21R-SiC [R3m], +6.75% shear strain between [11-20] and [1-100] by PBEsol => average electron effective mass 0.41 m0; vs experimental value: unstrained SiC (phase not stated): electron mass = 0.6 m_e (mean value)
TaHfCSi [R3m] by revPBE (remark: doubtful: it includes the strain energy of another functional's geometry) => E<sub>form</sub> -0.55 eV atom⁻¹
PbO, 2D slab, +1.5% in-plane uniaxial strain perpendicular to the shortest lattice vector by HSE06 => IP 5.15 eV
CsCl-type PdMn by RPBE (remark: not the ground state) => cell volume per atom 15.7 A^3/atom; vs experimental value: volume = 15.63 Å³/atom (diffraction)
MnVAsP [P3m1] by SevenNet-l3i5 (machine-learned potential) => B<sub>0</sub> 156 GPa
SnGe<sub>3</sub> [R3m] by PET-OMat-S (machine-learned potential) => cell volume per atom 27.1 A^3/atom
NaBiTe2 [I41/amd] by LAK (remark: doubtful: it includes the strain energy of another functional's geometry) => E<sub>form</sub> -0.49 eV atom⁻¹
Pt<sub>2</sub>GeSi [Pmn2<sub>1</sub>] by PBEsol => longest Ge bond length in the first coordination shell 2.951 angstrom
IrTiSi<sub>2</sub> [Pmmm] by PET-OMat-S (machine-learned potential) => arithmetic mean of the Voigt and Reuss shear moduli 33.54 GPa, modulus of elasticity (Hill average) 94.61 GPa, VRH Poisson's ratio 0.410, polycrystalline longitudinal sound velocity 4.989 km/s, aggregate shear-wave velocity V<sub>S</sub> 1.945 km/s, Debye temperature (elastic) 273.2 K
NbBiSr<sub>2</sub>O<sub>6</sub> [P4/mmm] by SevenNet-l3i5 (machine-learned potential) => lowest optical-branch frequency at the BZ center (negative for an imaginary mode) -203.3 cm^-1
4H-Ge, biaxial ε<sub>∥</sub> = +3%, (0001) plane by PBE => cell volume per atom 25.2 A^3/atom; vs experimental value: unstrained Ge (Fd-3m): volume = 22.63 Å³/atom (diffraction)
Ta3Al3C5 [P63/mmc], at 20 GPa by PBEsol => lattice parameter along the a axis 3.173 angstrom, c 25.88 angstrom, theoretical density 10.06 g/cc, average nearest-neighbor distance 2.037 angstrom, shortest C–X distance (X in the first shell) 1.832 angstrom, longest C bond length in the first coordination shell 2.204 angstrom